First-principles data

Within PBE, hexagonal strontium digallide (SrGa2) (P6/mmm) is found to have a mean density of states in a window of roughly ±0.4 eV centred on EF of 0.456 states/eV per atom.

V substituting for S in CsRbSCl6 (F-43m) (1 in 4) was studied in PBEsol, where its length of lattice vector a equals 10.01 Å, its mean distance between the dopant and its 6 nearest neighbours equals 2.304 Å and its relative change in volume per atom equals -0.146 %.

monoclinic Si6C5Ge (Cm) was studied in PBE, where its length of lattice vector a equals 10.85 Å, its lattice parameter b equals 3.196 Å and its c lattice constant equals 9.531 Å.

trigonal ordered Ga0.75Al0.25N(11-20) surface (P3m1) (6.3 Å thick film) was studied in LDA, where its ionisation energy equals 6.2 eV.

A sulfur-for-selenium substitution (SSe) (site 5 of 5) in monoclinic ordered Cd0.2Zn0.8Se (Cm) (1 out of 15) was studied in WC, where its calculated max. energy gap near EF equals 0.888 eV and its calculated highest occupied to lowest unoccupied eigenvalue gap equals 0.888 eV. As measured, Cd0.2Zn0.8Se (alloy, zincblende, F-43m) has a band gap of 2.37 eV (film, 300 K, spectroscopic ellipsometry).

Within r²SCAN, a freestanding sheet of Pb3Bi5SbTe12 is found to have a mean distance to the closest neighbouring atom of 3.115 Å, a distance between the outermost atomic planes of 11.33 Å, a length of lattice vector a of 7.705 Å, an average nearest-neighbor distance around Bi (CN = 6) of 3.174 Å and an average nearest-neighbor distance around Sb (CN = 6) of 3.125 Å.

Within SevenNet-l3i5+D3(BJ) (machine-learned potential), monoclinic ordered In0.5Ga0.25Al0.25Sb (Cm) is found to have a Hill shear modulus of 14.55 GPa, a Hill-averaged Young's modulus of 39.31 GPa, a Γ-point frequency of the computational cell's topmost phonon branch of 290.4 cm-1, an enthalpy of mixing ΔH_mix from the Cm end members Ga3AlSb4 and In3AlSb4 of -0.173 meV per atom, a polycrystalline Poisson's ratio ν (Hill average) of 0.351 and a Vickers hardness predicted by an empirical model of 2.197 GPa.

Within PBEsol, Pd3Ni5 (Pm) is found to have a mean density of states in a window of roughly ±0.4 eV centred on EF of 1.615 states/eV per atom, a spin polarisation of the electronic states near the Fermi level of -64.29 % and a maximum atom-resolved spin moment of 0.791 Bohr magnetons.

Within PBE, cubic molybdenum (Mo) (Im-3m) is found to have a V/N of 16 Å³ per atom. Experimentally, Mo (Im-3m) has a volume of 15.58 Å³/atom (diffraction).

monoclinic K2PbSiTe4 (C2/m) was studied in PBE, where its mean density of states in a window of roughly ±0.4 eV centred on EF equals 0.518 states/eV per atom.

Within PET-OMat-S (machine-learned potential), orthorhombic Hf2NbN3(001) surface (Immm) (14.2 Å thick film) is found to have a surface formation energy of 2.3 J/m².

hexagonal TiCoGe (P-62m) was studied in LDA, where its magnetic moment per atom equals 0.0 μ_B/atom.